Calculated properties

formula, space group, case, method, remark, result, expt.
intermetallic ThCu2, -, "thin film exposing the (10-11) face, about 10 Å thick, with Zn for the outermost Cu", GGA-PBEsol, -, vacuum work function 3.4 eV, -
In2GaSb3, Cc, -, GGA-PBE, -, formation energy from the elements -0.1 eV per atom, -
MoTiS2Se2, P3m1, "Mo_Ti^{0}, 24-atom cell", r²SCAN+rVV10, -, N(E) within ~0.4 eV of EF 0.321 states/eV per atom, -
hcp Ag, P63/mmc, "Vac_Ag^{0}, 36-atom cell", DFT-LDA, "doubtful: the k-mesh, or the interpolation on it, may be too coarse", N(E) within ~0.4 eV of EF 0.299 states/eV per atom, -
SnHfSe2Te2, -, 2D form, GGA-PBE, -, vacuum work function 5.5 eV, -
Ba2N, R-3m, "(11-20) surface, 9.9 Å film", DFT-LDA, -, computed E_gap 0.0 eV, "bulk Ba2N (R-3m): band gap 0 eV (metallic, no gap)"
gallium selenide (GaSe), -, "Vac_Ga^{0} in a sheet, 32-atom cell, Se-rich", MACE-MPA-0 (machine-learned potential), -, defect formation enthalpy ΔHf 0.7 eV, -
Al3Si, P63/mmc, -, DFT-LDA, -, N(E) within ~0.4 eV of EF 0.437 states/eV per atom; maximum phonon frequency at Γ (simulation cell) 355.0 1/cm, -
AuCuAl2, P21/m, "(100) surface, 6.2 Å film", DFT-LDA, doubtful: it includes the strain energy of another functional's geometry, specific surface energy 1.4 J/m^2, -
titanium molybdenum tungsten selenide (Ti3MoW2Se12), P-62m, -, r²SCAN+rVV10, -, N(E) within ~0.4 eV of EF 0.227 states/eV per atom; excess enthalpy over a mechanical mixture of P-6m2 TiMoSe4 and P-6m2 TiWSe4 -1.121 meV/atom, -
scandium indium nitride (Sc3In2N5), -, "thin film exposing the (100) face, about 9 Å thick ({211} on the underlying cubic axes), with Al for the outermost Sc", PW91, -, conduction band minimum below the vacuum level 4.4 eV, -
Sb2Te3, -, 2D form, r2SCAN meta-GGA, doubtful, hole effective mass mh* harmonically averaged over directions 0.659 m_e, -
zirconium titanium silicide (ZrTiSi2), Pmn21, "Zr_i^{0}, 32-atom cell, from the pure elements", PET-OMat-S (machine-learned potential), -, defect formation enthalpy ΔHf 4.3 eV, -
Pb2SSe, P4/mmm, "(110) face, 12.0 Å film", GGA-PBEsol, -, computed smallest direct gap 0.902 eV, "bulk PbS0.5Se0.5 (alloy, Fm-3m): band gap 0.33 eV (300 K)"
Cd3SeTe2, Imm2, "(010) surface, 6.7 Å film", r2SCAN meta-GGA, -, E_vac − E_VBM 5.7 eV, -
barium niobium sulfide (BaNbS3), P63/mmc, "Bi_Nb, 1 in 6", DFT-LDA, doubtful: it includes the strain energy of another functional's geometry, ΔE_sub 3.2 eV, -
low cristobalite (SiO2), -, "(001) face, 8.8 Å film", PBE+D3, doubtful: it includes the strain energy of another functional's geometry, specific surface energy 2.0 J/m^2, SiO2 (amorphous): mean surface energy 0.27 J/m² (surface enthalpy)
tantalum niobium carbide (Ta2NbC3), Immm, "(001) face, 14.3 Å film", RPBE, doubtful: it includes the strain energy of another functional's geometry, specific surface energy 3.2 J/m^2, -
Sc2In2AlN5, Imm2, "(010) surface, 9.1 Å film", optB88-vdW, -, computed smallest direct gap 1.159 eV, -
SiCO4, C2221, -, PBE+D3, -, computed E_gap 6.4 eV, -
intermetallic TiTaNbAl9, Fmm2, -, GGA-PBE, -, N(E) within ~0.4 eV of EF 0.272 states/eV per atom, -
calcium silicide (CaSi), -, "thin film exposing the (001) face, about 10 Å thick, with Sc for the outermost Ca", GGA-PBE, -, computed E_gap 0.0 eV, -
intermetallic CoNiAl5, Cm, -, MACE-MPA-0 (machine-learned potential), -, formation energy from the elements -0.2 eV per atom, -
RuRhCoAl3, Amm2, "(010) surface, 8.3 Å film", GGA-PBE, -, N(E) within ~0.2 eV of EF 0.699 states/eV per atom, -